First-principles data

formula & symmetry & system & experiment & theory & remark & result \\
\hline
wurtzite AlN with Mg on 16.7% of the cation sites and Zr on 16.7% of the cation sites & - & (0001) film at -1% biaxial strain, one quasi-random Al32Mg8Zr8N48 cell, single domain & - & r2SCAN+rVV10 & not checked against measurements & elastic modulus C11 315 GPa; elastic modulus C12 148 GPa; elastic modulus C13 123 GPa; elastic modulus C33 258 GPa; elastic modulus C44 91 GPa \\
intermediate in the gas-phase ligand-exchange reaction AlCl3 + BH3 → AlHCl2 + BH2Cl & - & spin multiplicity 1, containing both the breaking and the forming bonds & - & PBE0-D3(BJ)//ωB97X-D3(BJ) & not checked against measurements & ΔH(298 K) relative to separated reactants -93.4 kJ mol⁻¹ \\
polar Pca2₁ phase of ZrO$_{2}$ with 3.12 cat.% Sr and compensating vacancies on 1.56% of O sites & - & film orientation (111), biaxial strain +2%, alloy model: one Zr$_{31}$SrO$_{63}$ SQS, domain state: single, tensor axes: 1 = long axis, 3 = P direction from the fluorite reference & - & r2SCAN & not checked against measurements & substrate-clamped piezoelectric constant d$_{33}$,f in the out-of-plane direction -1.07 pm/V \\
amorphous In-Ga-O with In:Ga = 3:1 & - & O atom (bonded to 3 In and 1 Ga; 3.21 Å from the defect) at an O vacancy holding one H (charge +1; as H on metal; the missing O was bonded to 3 In and 1 Ga; nearest metals Ga at 1.7 Å, In at 2.2 Å, In at 2.5 Å, Ga at 3.3 Å and In at 3.4 Å) & - & r2SCAN & not checked against measurements; a learned potential made the glass; without the cell's charged background, about 0.2 eV higher per unit of positive charge; with the core hole its sign may differ & ΔE$_{B}$(O 1s, initial state) with respect to the pristine-film O average 0.05 eV; initial-state contribution to the O 1s binding energy shift, referenced to the same atom with no defect present 0.03 eV \\
Si$_{2}$H$_{6}$ adsorbed on a bare TiN(100) slab & - & adsorbed as the whole molecule, 0.86 per square nanometre & - & r2SCAN+rVV10 & - & ΔWF on adsorption 0.27 eV \\
clean m-HfO$_{2}$(-111) & - & reaction Hf(OCH3)* + CH3OH(g) → Hf(OCH3)2* + H* (on O) at a top Hf atom (originally bonded to 6 O), cell area 1.31 nm² & - & ωB97M-V//r2SCAN+rVV10 & not checked against measurements & ΔE$_{rxn}$ for the ligand-uptake step -1.73 eV \\
wurtzite AlN & P6$_{3}$mc & Ge-on-Al substitution next to a native N interstitial (Ge$_\text{Al}$–N$_\text{i}$), charge -2, atom: Al with 5 N at 1.85 to 2.03 Å, 2.0 Å from the defect & - & r2SCAN & - & ground-state Bader charge of Al 2.43 e; change in Al Bader charge relative to the perfect crystal 0.02 e \\
cyclo[CH(O)CHCHCHCHCH]* + * → cyclo[CCHCH(O)CHCHCH]* + H* over Rh(211) & - & - & - & optB88-vdW//rev-vdW-DF2 & not checked against measurements & energy change of the surface reaction, each species adsorbed on its own 0.47 eV \\
Si(100)-(2×1), with one H on each dimer atom & - & reaction Si-H* + MoO2Br2 → Si-(MoO2Br2·H)*, 1.18 nm² cell, gas at 10 Pa & - & transition-state theory on rev-vdW-DF2//r2SCAN+rVV10 & this method missed its lab check on sticking probabilities; the product can fall back, so it assumes a further step that takes 1 s; with estimated vibrations & log10 of the net turnover frequency in s⁻¹ at 150 °C, neglecting competing reactions -7.8; log10 of the net turnover frequency in s⁻¹ at 250 °C, neglecting competing reactions -9.0; log10 of the net turnover frequency in s⁻¹ at 350 °C, neglecting competing reactions -9.7; log10 of the net turnover frequency in s⁻¹ at 450 °C, neglecting competing reactions -10.3 \\
bare ruthenium(0001) & - & reaction HfCp(NMe2)3 → C11H22HfN3* + H* (by C-H scission; HfCp(NMe2)3 = (cyclopentadienyl)tris(dimethylamido)hafnium) at a full inhibitor layer of trichloro(propyl)silane (bound by Si(nPr)Cl3 → SiC3H7Cl* + 2 Cl*; 1.3 per nm²), A = 1.57 nm², P = 10 Pa & - & transition-state theory on optB88-vdW//r2SCAN+rVV10 & not checked against measurements; assumes that the H is carried off; the inhibitors move aside, over an unknown barrier; with estimated vibrations & log10 of the net turnover frequency in s⁻¹ at 150 °C, neglecting competing reactions -0.6; log10 of the net turnover frequency in s⁻¹ at 250 °C, neglecting competing reactions 2.0; log10 of the net turnover frequency in s⁻¹ at 350 °C, neglecting competing reactions 3.5 \\
Ag & Fm-3m & Si on Ag's site at the top of the slip by 1/6[11-2] on (111) & - & r2SCAN & not checked against measurements & segregation energy at the site closest to the fault plane (negative = bound) -0.039 eV; Δγ per 1% of sites (dilute random solution estimate) -1.7 mJ/m² \\
amorphous In-Zn-O with In:Zn = 1:1 & - & In atom (bonded to 5 O; 3.16 Å from the defect) at interstitial H (charge +1; as a hydroxyl; nearest metals Zn at 2.4 Å, In at 2.5 Å, Zn at 2.6 Å, In at 2.7 Å and Zn at 2.7 Å) & - & r2SCAN & not checked against measurements; a learned potential made the glass; includes a lasting rearrangement of the glass; without the cell's charged background, about 0.2 eV higher per unit of positive charge; with the core hole its sign may differ & ΔE$_{B}$(In 1s, initial state) with respect to the pristine-film In average -0.27 eV; initial-state contribution to the In 1s binding energy shift, referenced to the same atom with no defect present 0.08 eV \\
Nb_4/ML-MoS$_{2}$ (ML = monolayer) & - & lowest-energy isomer identified, without surface reaction & - & rev-vdW-DF2 & the same calculation in r2SCAN+rVV10 missed its lab check; rests on an intact structure that is metastable against reacting with the surface & energy gain per atom on clustering of isolated adatoms (positive if clustering is favourable) 2.02 eV; binding energy of one atom to the rest of the adsorbed cluster, relative to an isolated adatom (positive if bound) 2.69 eV; formation energy per metal atom (reference: bulk metal) 2.38 eV; energy required to break up into separate 2- and 2-atom clusters on the surface 3.08 eV \\
the reaction Ti(CH3)Cl3* + SiI3* → Ti(CH3)Cl2* + SiClI3* on Si-terminated C54-TiSi2(111) & - & - & - & harmonic transition-state theory on r2SCAN+rVV10//rev-vdW-DF2 & the same calculation in rev-vdW-DF2 missed its lab check on barriers; a pose that displaces a surface atom is lower; close to its periodic image, so may depend on the cell's size; further bonds break past the saddle & log₁₀(k_−1/s⁻¹), reverse step, per site with θ = 1 for each reacting adsorbate, T = 300 °C 13.0 \\
Mo2CoB2 & Immm & - & a = 3.166, b = 4.568, c = 7.091 Å (powder XRD, on the paper's own axes) & RPBE & - & lattice parameter a 3.1827 Å; cell parameter along the b axis 4.5847 Å; unit-cell parameter c 7.1455 Å \\
the gas-phase reaction GeH3(iPr) → GeH2 + C3H8 & - & - & - & transition-state theory on PBE0-D3(BJ) & not checked against measurements & log10(k∞/s⁻¹) at 200 °C -12.8; log10(k∞/s⁻¹) at 300 °C -8.2; log10(k∞/s⁻¹) at 400 °C -4.9 \\